Simulation summary

Formula & Space group & System & Theory & Result & experiment \\
\hline
Pd1 S1 & P6$_{3}$/mmc, hexagonal & - & MACE-MPA-0 (machine-learned potential) & cell volume per atom 16.7 Å³/atom & Pd1 S1 (P42/m): volume 17.07 Å³/atom (diffraction) \\
O4 Ti1 V1 & - & freestanding sheet, uniaxial strain ε$_{yy}$ = -0.75%, y in-plane and ⊥ shortest lattice vector & WC & net spin moment 0.17 Bohr magnetons per atom & - \\
Na & P63/mmc & - & DFT (PBE) & density of electronic states g(E) within roughly 0.2 eV on either side of the Fermi level 0.463 states/eV per atom; ⟨v$_{F}$⟩ 10.31 10⁵ m/s & - \\
Hg3 Mg1 Se8 Sn2 & C2, monoclinic & - & HSE06@PBE & theoretical bandgap 1.10 eV & - \\